{"compound": "Cu₅O₈", "space_group": "F-43m, cubic", "method": "DFT (PBEsol)", "calculated E_gap [eV]": 0.00}
{"compound": "CV₂", "space_group": "P-3m1, trigonal", "method": "GW (G₀W₀@PBEsol)", "calculated E_gap [eV]": 0.00, "experimental value": "VC0.5 (alloy, orthorhombic, Pbcn): band gap = 0 eV (a metal, no gap)"}
{"compound": "PbCd₃S₃Se", "space_group": "R3m, rhombohedral", "method": "PBEsol+D3(BJ)", "calculated E_gap [eV]": 1.04}
{"compound": "La2WO6", "space_group": "Pmn21", "system": "-2.25% biaxial strain in the (001) plane", "method": "hybrid DFT (HSE06)", "calculated E_gap [eV]": 4.37}
{"compound": "Zr₂Ni₄GaSb", "space_group": "P-3m1, trigonal", "system": "under uniaxial strain of +1% in the [1-100] direction", "method": "hybrid DFT (HSE06)", "calculated E_gap [eV]": 0.00}
{"compound": "NbPdSi", "space_group": "Pnma", "method": "HISS", "calculated E_gap [eV]": 0.00}
{"compound": "TiNi₆Ga", "space_group": "P4/mmm, tetragonal", "system": "shear strain of +1.8% between the [100] and [001] directions", "method": "DFT (LDA)", "calculated E_gap [eV]": 0.00}
{"compound": "zircon-type scandium phosphate", "space_group": "I4₁/amd, tetragonal", "system": "under uniaxial strain of +0.8% in the [100] direction", "method": "hybrid DFT (HSE06)", "calculated E_gap [eV]": 6.66, "experimental value": "unstrained ScPO4 (I41/amd): optical gap = 7.0 eV (single crystal, excitonic)"}